Simulation summary

Calculations on Ba2CdTeO6 (R-3) (+3.6% biaxial strain in the (0001) plane) with HSE06 yield a calculated direct band gap of 2.667 eV. When unstrained Ba2CdTeO6 (I4/m) is measured, the band gap is 3.3 eV (powder, diffuse reflectance). Calculations on RbLiMgCl4 (I4mm) with DD-r²SCANH yield a calculated direct band gap of 8.204 eV. With HSE06, we obtain for Na3LiSr2O4 (Cm) a calculated direct band gap of 4.396 eV. Calculations on PtSnSeS2 (C2/m) (-2.25% biaxial strain in the (010) plane) with HSE06 yield a calculated direct band gap of 2.039 eV. Calculations on SrGeNb2O8 (C2/m) (-3% biaxial strain in the (001) plane) with rev-vdW-DF2 yield a calculated direct band gap of 3.699 eV. With r2SCAN, we obtain for Na2PtI6 (R-3) a calculated direct band gap of 1.510 eV. Calculations on NaPt2Se3 (R-3m) with r2SCAN yield a calculated direct band gap of 0.878 eV. With rVV10, we obtain for Na2CaSnSTe3 (Cm) (+2% biaxial strain in the (100) plane) a calculated direct band gap of 0.882 eV. With HSE06, we obtain for cadmium cyanamide (CdCN2) (R-3m) a calculated direct band gap of 3.674 eV. Calculations on lithium metaplumbate (Li2PbO3) (C2/c) with CAM-B3LYP yield a calculated direct band gap of 5.606 eV. With r2SCAN, we obtain for Li2TaBiO6 (R3) a calculated direct band gap of 2.298 eV. With CAM-B3LYP, we obtain for Hg2Zn4S5Se (R3m) (+1% biaxial strain in the (0001) plane) a calculated direct band gap of 4.092 eV, an E_strain of 1.763 meV per atom and an average in-plane stress (σxx + σyy)/2 (tensile > 0) of 1.239 GPa. Calculations on CaAl2Te4 (I422) with LDA yield a calculated direct band gap of 1.372 eV. With HSE06, we obtain for Ga4Al3P7 (R3m) a calculated direct band gap of 2.698 eV. With HISS, we obtain for Ca4Bi6O13 (Amm2) a calculated direct band gap of 3.406 eV. As measured, it has a band gap of 2.82 eV (powder, diffuse reflectance). Calculations on 3R-tungsten diselenide (-0.5% biaxial strain in the (0001) plane) with GFN1-xTB (tight binding) (remark: doubtful: it relaxed to a cell whose proportions differ from the given one's by over 8%) yield a calculated direct band gap of 2.111 eV. When WSe2 (P63/mmc) is measured, the smallest direct gap is 1.69 eV (as the energy of the A exciton, extrapolated to 0 K, by reflectance contrast spectroscopy, on a flake 20 nm thick). Calculations on Ca2HgO3 (R-3m) with DSH yield a calculated direct band gap of 5.054 eV. With r2SCAN, we obtain for Na2InGaTe4 (I-42m) a calculated direct band gap of 0.971 eV. With GW (G0W0 from r²SCAN), we obtain for cesium iodate (CsIO3) (Pmn2_1) a calculated direct band gap of 4.487 eV and a median optical transition energy of 9.837 eV. Measurements on CsIO3 (R3m) find a band gap of 4.2 eV (powder). With HSE06, we obtain for aluminum niobate (AlNbO4) (Pnc2) (+2.4% uniaxial strain along [100], other dimensions held) a calculated direct band gap of 4.902 eV, an E_strain of 7.217 meV per atom and a uniaxial stress (tension positive) of 9.481 GPa. With PBE0, we obtain for Sr2Pb (Fm-3m) a calculated direct band gap of 1.495 eV. With HSE06, we obtain for ZnAlSbTe (R3m) (-1% uniaxial strain along [1-100]) a calculated direct band gap of 1.993 eV. With r²SCAN+D3(BJ), we obtain for K3Ag3As2 (R-3m) a calculated direct band gap of 1.303 eV. With r2SCAN, we obtain for RbNaO (R-3m) a calculated direct band gap of 1.371 eV.